Simulation summary

## Mg2YPt2 in I4/mmm
DFT-HSE06 results
bulk modulus: 96 GPa

## monoclinic Br3ClH3I2Y3 in Cm, No. 8
HSE06+D3(BJ) results
remark: doubtful
average electron effective mass: 0.89 m_0

## tetragonal yttrium oxyfluoride, shear strain of +1.5% between the [110] and [001] directions
HLE16 results
calculated lowest direct band-gap energy E_dir: 6.263 eV
experiment: unstrained YOF (R-3m): band gap 7.2 eV (powder)

## YCrF6 in R-3
DFT-PBEsol results
volume per atom: 17 Å3/atom

## orthorhombic Mo4Pt3Rh in Cmm2, No. 35
DFT-r2SCAN results
volume per atom: 15 Å3/atom

## cubic InRh2Ru in Fm-3m, No. 225
MACE-MPA-0 (machine-learned potential) results
E_f: 0.1 eV atom⁻¹

## hexagonal C3Si2Ti in P63mc, No. 186, +1% uniaxial strain parallel to [0001]
PET-MAD-S 1.6 (machine-learned potential) results
volume per atom: 11 Å3/atom

## orthorhombic Ag3Cd2 in Immm, No. 71, -4.5% uniaxial strain parallel to [001]
DFT-PBEsol results
remark: without LO-TO splitting
highest optical phonon frequency at Γ: 155 1/cm

## monoclinic AuRhTi in C2/c, No. 15
DFT-PBEsol results
remark: without LO-TO splitting
highest optical phonon frequency at Γ: 241 1/cm

## Sr2PbO4-type cadmium stannate
B1WC results
calculated lowest direct band-gap energy E_dir: 1.869 eV

## tetragonal Ge3Pb in I-42d, No. 122
DFT (LDA) results
remark: doubtful: it includes the strain energy of another functional's geometry
E_f: 0.2 eV atom⁻¹

## tetragonal InN4Sc2Y in P4mm, No. 99, +2.25% biaxial strain parallel to (001), zero out-of-plane strain
PBE0 results
calculated lowest direct band-gap energy E_dir: 2.221 eV

## InGaAlAs3 in P3m1
N12 results
remark: doubtful: the gap is so narrow that the bands may be inverted
reciprocal of the direction-averaged inverse hole effective mass: 0.076 m_0

## titanium dioxide-II, (001) plane strained biaxially by -0.5%
DFT (LDA) results
elastic strain energy: 0.601 meV atom⁻¹
average in-plane normal stress (+ tensile, − compressive): -1.957 GPa

## hexagonal BiCa in P63/mmc, No. 194, (0001) plane strained biaxially by -0.8%
DFT-r2SCAN results
lattice strain perpendicular to the (0001) planes: 0.205 %

## trigonal Al4AsB2P5 in P3m1, No. 156, (0001) plane strained biaxially by +1.5%
DFT-HSE06 results
volume per atom: 18 Å3/atom

## trigonal At3CsRb2 in P-3m1, No. 164, (0001) plane strained biaxially by -0.5%
DSH results
calculated lowest direct band-gap energy E_dir: 5.490 eV

## monoclinic HfO8Si2Sn in P2/m, No. 10
DFT (LDA) results
average electron effective mass: 0.59 m_0

## monoclinic AsFeS4 in C2/m, No. 12
DFT-r2SCAN results
remark: not the ground state
total magnetic moment per atom: 0.2 μB/atom

## rhombohedral La2O6SnSr in R3, No. 146
DFT-PBEsol results
average electron effective mass: 0.54 m_0

## trigonal diiron silicide (Fe2Si) in P-3m1, No. 164, shear strain of +0.75% between the [0001] and [11-20] directions
PBEsol+SOC results
total magnetic moment per atom: 0.7 μB/atom

## orthorhombic S3SbTl in Cmc21, No. 36
rVV10 results
remark: without LO-TO splitting
highest optical phonon frequency at Γ: 271 1/cm

## monoclinic Se5Sn2TeZr in Cm, No. 8
vdW-DF-cx results
E_f: -0.6 eV atom⁻¹

## monoclinic HgIO2Sb in P21/m, No. 11
DFT (LDA) results
reciprocal of the direction-averaged inverse hole effective mass: 1.055 m_0

## trigonal ordered Nb0.5Ta0.5Mo2 in P3m1, No. 156
DFT-HSE06 results
volume per atom: 16 Å3/atom

## monoclinic GeNi2Ru2Si3Sr2 in C2, No. 5, (001) plane strained biaxially by +1.5%
HSE12s+SOC results
volume per atom: 18 Å3/atom

## Ag2CuTaTe4 in P-42m, at 1.5 GPa
DFT-PBEsol results
remark: without LO-TO splitting
highest optical phonon frequency at Γ: 214 1/cm

## trigonal HfOZr in P3m1, No. 156
MACE-MPA-0 (machine-learned potential) results
bulk modulus: 177 GPa

## Li2MgZnH6 in R3, at 12 GPa
DFT-PBEsol results
frequency of the lowest Γ-point optical mode (negative values denote imaginary frequencies): 152.7 1/cm
average high-frequency dielectric constant: 5.479
n_∞ (orientational average): 2.341

## CaAl2S4 in R-3m
r²SCAN+D3(BJ) results
volume per atom: 22 Å3/atom

## trigonal C6NbSi5 in P3m1, No. 156
DFT-r2SCAN results
ρ: 3.848 g/cc
mean distance to the closest neighbouring atom: 1.907 Å
cell parameter a: 3.117 Å
c-axis length: 15.66 Å
average Nb-site bond length (4 nearest neighbors): 2.073 Å

## rhombohedral CdGaInO6Si in R3, No. 146
DFT-PBEsol results
E_f: -1.9 eV atom⁻¹